DFT results

formula & space group & case & theory & volume [A^3/atom] & experimental value \\
\hline
NaAgTe & P4/nmm & - & BEEF-vdW & 26.7 & - \\
rhombohedral Br3 Sr1 Tl1 & R3c & - & r2SCAN+rVV10 & 37.9 & - \\
MoO2I2 & C2/c & - & rVV10 & 25.1 & - \\
NbVB8 & C2/m & at 3 GPa & PBEsol & 8.3 & - \\
orthorhombic Be1 Se1 Te1 Zn1 & Pmm2 & +0.5% uniaxial strain along [001] & rMS-RPBEl & 23.1 & - \\
cinnabar (HgS) & P3221 & +1% biaxial strain in the (0001) plane & HSE06+D3(BJ) & 23.3 & unstrained HgS (P3221): volume 23.55 Å³/atom (diffraction) \\
orthorhombic Si & Pbam & - & r2SCAN & 20.9 & Si (Fd-3m): volume 20.02 Å³/atom (diffraction) \\
ScZr2PdCu2Al3 & Amm2 & - & PET-OMAD-S (machine-learned potential) & 16.6 & - \\